Simulation summary

At the DFT-PBEsol level, Cs3CuF6 in P-1 shows an enthalpy of formation of -2.3 eV/atom.
At the rMS-RPBEl level, AuCd in #62 shows a mean atomic volume of 19 Å³/atom. Measurements on AuCd (Pm-3m) find a volume of 18.30 Å³/atom (diffraction).